First-principles data

1. HfSiO4 (space group I41/amd): SCAN (remark: doubtful: it includes the strain energy of another functional's geometry) formation energy from the elements -3.53 eV per atom; vs observed: formation enthalpy = -2050.6 kJ/mol (hafnon (zircon structure), 298 K, drop solution calorimetry)
2. TiMoS2Se2 (space group P-6m2), Sc substituting for Ti, 1 in 4: PBE+D3(BJ) lattice constant a 3.331 angstrom, unit-cell parameter c 11.92 angstrom, average distance from the dopant site to its 6 nearest neighbors 2.514 angstrom, volume change per atom 1.285 %
3. rhombohedral ZnBi2Se4 (space group R-3m), atomically thin sheet, 1L nanosheet: PET-MAD-S 1.6+D3(BJ) (machine-learned potential) formation energy from the elements -0.43 eV per atom
4. tetragonal YTaO4(100) surface (space group I-4m2), thickness t = 4.0 Å: HSE06 hybrid DFT calculated minimum direct band gap 6.255 eV; vs observed: bulk YTaO4 (C2/c): optical gap = 5.0 eV (single crystal, absorption edge from Tauc plots of polarized transmittance)
5. rhombohedral Mg12As6BiP (space group R-3m): SCAN (remark: doubtful: it includes the strain energy of another functional's geometry) formation energy from the elements -0.50 eV per atom
6. monoclinic WMoS2Te2 (space group Cm), atomically thin sheet, 1L nanosheet: vdW-DF-C09 energy of cleavage 0.60 J/m²
7. orthorhombic CuAl7(010) surface (space group Cmmm), thickness t = 11.5 Å: DFT (PBE) mean distance to the closest neighbouring atom 2.712 angstrom, z_max − z_min of the slab's atomic positions 11.22 angstrom, minimum interatomic distance 2.663 angstrom
8. orthorhombic Y2Sc3In3N8 (space group Cmm2): DFT (PBE) calculated E_gap 1.27 eV
9. Rb4VS4 (space group P-43m), neutral S interstitial, 36-atom cell, from the pure elements: PET-OMat-S (machine-learned potential) defect formation enthalpy ΔH_f 0.20 eV
10. cubic ordered Al0.75Ga0.25As (space group Pm-3m): DFT (PBE) formation energy from the elements -0.16 eV per atom
11. Li3AuH4O4 (space group Cm), sheet, 1 layer: rSCAN (remark: doubtful) IP 4.02 eV
12. hexagonal VMoN2(11-20) surface (space group P-6m2), thickness t = 6.9 Å: DFT (PBE) vacuum work function 3.83 eV
13. orthorhombic KPbP (space group Imma): r²SCAN+rVV10 (remark: doubtful) mean density of states in a window of roughly ±0.4 eV centred on E_F 0.234 states/eV per atom
14. In2Ga2AlAs5 (space group Cm): r2SCAN meta-GGA effective mass of electrons 0.05 m₀
15. InGaPAs (space group Cm), Se substituting for As (site 3 of 3), 11.1% Se: PBE+D3(BJ) calculated largest energy gap near the Fermi level 0.414 eV, calculated E_LUMO − E_HOMO 0.000 eV
16. rhombohedral NaNbO3 (space group R3c): DFT (PBE) calculated E_gap 2.84 eV; vs observed: NaNbO3 (Pbcm): band gap = 3.4 eV (approximate typical value)